CoSn-type RhPb: theory against experiment

Lattice constant c: calculated: OFR2 4.45 Å; r2SCAN 4.468 Å; PBE0 4.447 Å; BEEF-vdW 4.557 Å; LDA 4.4 Å; PBE 4.519 Å; vdW-DF2 4.677 Å; MS2 4.448 Å; vdW-DF-cx 4.457 Å; RPBE 4.559 Å; SCAN 4.452 Å; PBEsol 4.44 Å; optB88-vdW 4.511 Å; HSE06 4.436 Å | lab: 4.428 Å (diffraction)
Volume: calculated: rVV10 22.26 Å³/atom; PBE0 20.66 Å³/atom; PBEsol 20.56 Å³/atom; LAK 22.67 Å³/atom; HSE06 20.61 Å³/atom; MS2 20.52 Å³/atom; r2SCAN 20.96 Å³/atom; PBE+D3 20.85 Å³/atom; PBE 21.57 Å³/atom; HSEsol 20.08 Å³/atom; MACE-MPA-0 (a learned potential that was trained on PBE), at its own relaxed structure and not DFT's 21.55 Å³/atom; BEEF-vdW 22.17 Å³/atom; vdW-DF-cx 20.72 Å³/atom; LDA 20.05 Å³/atom | lab: 20.61 Å³/atom (diffraction)
Formation energy: calculated: PBEsol -0.072 eV/atom; PBE0 -0.332 eV/atom; vdW-DF2 -0.017 eV/atom; HSE06, corrected for spin-orbit coupling -0.262 eV/atom; r2SCAN+rVV10, corrected for spin-orbit coupling -0.108 eV/atom; PBE -0.067 eV/atom; r2SCAN -0.147 eV/atom; revPBE -0.063 eV/atom; BEEF-vdW -0.045 eV/atom; OFR2 -0.103 eV/atom; HSE06 -0.292 eV/atom; PET-MAD (a learned potential that was trained on r2SCAN), at its own relaxed structure and not DFT's -0.149 eV/atom; PBE+D3 -0.043 eV/atom; HSEsol -0.297 eV/atom | lab: -33 kJ/mol, or -0.171 eV/atom (formation enthalpy, high-temperature direct synthesis calorimetry)